vacancy-ordered double perovskite Rb$_{2}$HfCl$_{6}$ (#225) | r2SCAN0 | computed E$_{gap}$ 6.55 eV
ZnSe | evGW0 | computed E$_{gap}$ 2.70 eV [observed: band gap 2.58 eV (sphalerite, at Γ)]
Ca(BH$_{4}$)$_{2}$ (#8) | HSE06 | computed E$_{gap}$ 6.49 eV
CoMoF$_{6}$ (#148) | r2SCAN+U | computed E$_{gap}$ 1.55 eV
Pr$_{2}$RhGe$_{2}$ (#12) | PBE (remark: 4f levels left out) | computed E$_{gap}$ 0.00 eV
CsVOS$_{2}$ (#12) | PBE | computed E$_{gap}$ 0.87 eV
Na$_{2}$Pb$_{2}$S$_{3}$ (#199) | HSE06 | computed E$_{gap}$ 1.81 eV
ZnTe | r²SCAN | computed E$_{gap}$ 1.77 eV [observed: band gap 2.26 eV (cubic, 300 K)]
K$_{3}$ReO$_{4}$ (#121) | HSE06 | computed E$_{gap}$ 3.48 eV
Cu$_{4}$Mn$_{3}$O$_{8}$ (#12) | PBE | computed E$_{gap}$ 0.33 eV
rock-salt MgSe (Fm-3m) | DD-RSH-CAM with spin-orbit coupling | computed E$_{gap}$ 2.96 eV [observed: MgSe (zinc blende, F-43m): band gap 4.05 eV (300 K)]
Li$_{2}$RaSnS$_{4}$ (#121) | r²SCAN | computed E$_{gap}$ 3.00 eV
Zr$_{3}$O$_{5}$Se (#59) | HSE06 | computed E$_{gap}$ 2.56 eV
Cs$_{2}$HfW$_{3}$O$_{12}$ (#166) | HSE06 | computed E$_{gap}$ 3.98 eV [observed: CsHf0.5W1.5O6 (alloy, Fd-3m): band gap 3.5 eV (diffuse reflectance)]
KMo$_{3}$S$_{3}$ (#176) | HSE06 | computed E$_{gap}$ 0.00 eV
Ba$_{2}$LuBeO$_{3}$(BO$_{3}$) (#160) | HSE06 | computed E$_{gap}$ 5.76 eV
Mo3O5 (C2/c) | r2SCAN+U | computed E$_{gap}$ 1.04 eV
Ca$_{3}$PdBr$_{4}$ (#164) | optB86b-vdW | computed E$_{gap}$ 1.00 eV
Sc2Al (P-62m) | r²SCAN | computed E$_{gap}$ 0.00 eV
Ba$_{2}$PdO$_{2}$F$_{2}$ (#139) | HSE06 | computed E$_{gap}$ 0.38 eV
chalcopyrite CuBSe$_{2}$ | r2SCANh | computed E$_{gap}$ 2.31 eV
V$_{2}$O$_{5}$ (#11) | HSE06 | computed E$_{gap}$ 3.53 eV [observed: V2O5 (Pmmn): band gap 2.4 eV]
LiAlSiS$_{4}$ (#82) | HSE06 | computed E$_{gap}$ 4.45 eV
ZnCoSnSe$_{4}$ (#121) | r²SCAN | computed E$_{gap}$ 0.76 eV